r2SCAN gives InAuO [Cmme] (at 9 GPa) an a-axis length of 6.004 angstrom, a cell parameter along the b axis of 8.591 angstrom, a lattice constant c of 4.048 angstrom, a mass per unit volume of 10.43 g/cm3, a mean nearest-neighbour (NN) spacing of 2.097 angstrom and a shortest bond length from In to its first coordination sphere of 2.251 angstrom.
PET-OMAD-S+D3(BJ) (machine-learned potential) gives Sn5S3Se7 [Cm] a lowest q = 0 optical phonon frequency ν_opt (minus sign if imaginary) of 41.89 1/cm.
BLYP gives ordered Cd₀.₂₅Zn₀.₇₅O [Pm, #6] (under biaxial strain of +1.5% in the (001) plane) an E(ε) − E(0) of 3.002 meV atom⁻¹ and a mean biaxial stress (tension positive) of 2.321 GPa.
LDA gives ordered InAs₀.₇₅P₀.₂₅ [P-43m, #215] a bulk modulus of 62 GPa.
PBEsol+D3 gives Al1 Ga2 In1 O6 [P-3m1, #164] (under biaxial strain of +1% in the (0001) plane) a conduction-band effective mass of 0.23 mₑ.
LDA gives C5 Nb1 Si4 [I-4m2, #119] (remark: doubtful: it includes the strain energy of another functional's geometry) an E_form of -0.04 eV atom⁻¹.
PBE+D3(BJ) predicts that a nanosheet of Ga1 Se1 has a calculated band-gap energy of 2.01 eV.
r2SCAN gives Al2 C4 Ti3 V3 [P3m1, #156] a volume of 11.7 Å^3/atom.
PBEsol predicts that O6 Se1 W1 [Fm-3m, #225] has a maximum phonon frequency at Γ (simulation cell) of 1018 1/cm.
PET-MAD-S 1.6 (machine-learned potential) predicts that Ag5 Cu1 Ge2 [Pm, #6] has a bulk modulus of 94 GPa.
PBEsol predicts that Lu1 Nb1 S4 [I-4m2, #119] (at a pressure of 3 GPa) (remark: doubtful) has a density of states N(E) averaged over approximately EF ± 0.2 eV of 0.158 states/eV per atom.
r2SCAN+D4 predicts that beta-Si₃N₄ [P6₃/m, #176] (initial space group P63/m) (remark: doubtful: it includes the strain energy of another functional's geometry) has an E_form of -1.39 eV atom⁻¹. As measured, Si3N4 (P63/m) has a formation enthalpy of -828 kJ/mol (powder, 298.15 K, fluorine combustion calorimetry).